DFT results

compound, space group, system, functional, volume [Å³ per atom], expt.
Ba2CoAuN, P4/mmm, at 4.5 GPa, PBEsol, 21.2, -
Rb2CuBi, Cmcm, -, SG4, 37.0, -
Tl2PdF3Br, #38, -, PBEsol, 21.8, -
IrAg2CuAl4, #156, uniaxial strain ∥ [11-20]: +0.8%, HSE06, 15.9, -
TiGa, #38, -, PBEsol, 15.2, -
ordered Zr0.5Ti0.5C, #59, -, HSE06, 11.5, -
ordered Sn0.5Ge0.25Si0.25As, #121, -, BEEF-vdW, 27.8, -
ordered Sc0.5In0.25Al0.25N, #65, -1% biaxial strain parallel to (100), SevenNet-0 (machine-learned potential), 11.0, -
AgMgInS3, #8, -, HISS+SOC, 23.8, -
PbZn4SeTe4, #139, -, rev-vdW-DF2, 25.7, -
Nb7Au, P4/mmm, at 4 GPa, rev-vdW-DF2, 17.6, -
SrCa2Zn, #123, -, LDA, 32.2, -
ordered Ta0.75Nb0.25CoGe, #215, uniaxial strain ∥ [110]: +1%, r2SCAN, 15.2, -
MnGaSi, #139, +2% biaxial strain parallel to (001), r2SCAN, 13.6, -
Hg3SSe2, #157, -, HSE06, 28.3, -
HfCo2Ag, #123, -, MS-B86bl, 14.0, -
CdCN2, I-42d, -, r2SCAN, 16.7, CdCN2 (R-3m): volume 13.10 Å³/atom (diffraction)
InGa4P5, R3m, +1% uniaxial strain along [0001], PBEsol, 21.3, -
Ag2LiAsTe2Se2, #5, -, r2SCAN, 28.0, -
YAg2In4, #123, -, HISS, 23.3, -
Sr4As, Pm-3m, -, LAK, 48.3, -
Na3Ca3AsSb2, #189, -, r2SCAN, 27.4, -
LaNiAs, #194, -, vdW-DF-cx, 20.2, -
rock-salt NaBr, -, -, r2SCAN+D3(BJ)-ATM, 25.7, volume 26.64 Å³/atom (diffraction)